First-principles data

Compound	Space group	Case	Functional	Remark	Result	observed
Cd5HgS3Se3	P3m1	-	r2SCAN	-	CBM effective mass 0.09 mₑ	-
MnS	Cmc21	-	r2SCAN	-	largest local magnetic moment (spin contribution) 4.172 μB	MnS (Fm-3m): ordered moment 4.54 μB (powder, for Mn, 4.2 K, neutron diffraction)
Ca3LaCr2O8	Amm2	-	PBE+U	-	average volume per atom 12.6 Å³ per atom	-
LuScAuGa	F-43m	-	PET-OMat-S (machine-learned potential)	without LO-TO splitting	ω_max(Γ) 166 cm⁻¹	-
PbSnSTe	R3m	-	LDA	-	average volume per atom 27.3 Å³ per atom	-
Nb2O5	Pbam	-	revTPSS	-	computed minimum vertical band gap 2.761 eV	Nb2O5 (orthorhombic, Pbam): band gap 3.5 eV
BiSb3Te6	R3m	-	PET-OMat-S (machine-learned potential)	doubtful: it includes the strain energy of another functional's geometry	formation energy per atom -0.13 eV/atom	-
Nb2P5	Pnma	+1% biaxial strain in the (001) plane	PBE	-	longest Nb bond length in the first coordination shell 3.023 Å; strain component in the direction normal to (001) -0.469 %	-
InGaS2	P-3m1	-	PET-OMAD-S+D3(BJ) (machine-learned potential)	-	polycrystalline shear modulus in the Voigt-Reuss-Hill approximation 19.89 GPa; aggregate Young's modulus Y (VRH) 50.93 GPa; elastic stiffness coefficient c11 90.02 GPa; elastic stiffness coefficient c12 32.30 GPa; elastic stiffness coefficient c13 16.53 GPa; elastic stiffness coefficient c33 53.77 GPa	-
Al2PAs	R3m	-1.2% biaxial strain in the (0001) plane	GFN1-xTB (tight binding)	-	strain energy E_s 2.941 meV/atom; ⟨σ_∥⟩ (tension positive) -1.861 GPa	-
B4NPAs2	Pmm2	-	HSE03	-	computed electronic band gap 0.00 eV	-
rock-salt InAs	Fm-3m	+1.6% biaxial strain in the (111) plane, other dimensions held	r2SCAN	-	avg. NN distance r_NN 2.874 Å; shortest center-to-vertex distance in the In coordination polyhedron 2.874 Å; longest In bond length in the first coordination shell 2.874 Å	-
cubic CsSnCl3	Pm-3m	-	PBEsol	-	computed electronic band gap 0.59 eV	band gap 2.83 eV (cubic perovskite, powder, 300 K, UV-visible diffuse reflectance)
Al2B2N3Sb	Amm2	-	PET-OMAD-S (machine-learned potential)	-	formation energy per atom -0.24 eV/atom	-
Lu2InGaO6	P-6m2	-	PBE	-	computed electronic band gap 2.07 eV	-
MoTi2Al	Fm-3m	-	PW91	-	formation energy per atom -0.33 eV/atom	-